palladium(II) chloride (#175) was studied in PBE, where its net moment equals 0.00 μB/atom. Within r2SCAN, CoNi3Al3Si (cobalt nickel aluminum silicide) (#146) is found to have an energy of formation of -0.58 eV/atom. As2SeS2 (#14) was studied in r2SCAN+rVV10, where its density equals 4.00 g/cm³, its energy above competing phases equals -8 meV/atom and its cohesive energy equals 3.17 eV/atom. La2CoTcO6 (lanthanum cobalt technetium oxide) (#14) (double counting: following, kelvin: 600) was studied in PBEsol+DMFT at 600 K, paramagnetic, where its gap of the paramagnet by DMFT equals 1.9 eV, its paramagnet's largest lasting local moment along one axis by DMFT equals 2.8 μB and its largest instantaneous local moment along one axis by DMFT equals 2.88 μB. Within PBEsol, vulcanite (copper monotelluride) is found to have a calculated band gap of 0.00 eV. Within PBE, potassium yttrium tetrafluoride (#141) is found to have a volume of 15.5 Å³/atom. As measured, KYF4 (P32) has a volume of 15.83 Å³/atom (293 K, diffraction). Within PBE, Lu3AuN (lutetium gold nitride) (#221) is found to have a net moment of 0.19 μB/atom. Mn4Al5Si3 (manganese aluminum silicide) (#99) (double counting: fixed, kelvin: 600) was studied in PBEsol+DMFT at 600 K with a fixed double counting, where its magnetic ions' share of the states at the poorer edge of the gap by DMFT, taken as 0 if there is no gap or a wide band sets it equals 0.0 % and its mean lasting moment of the Mn atoms by DMFT equals 0.4 μB.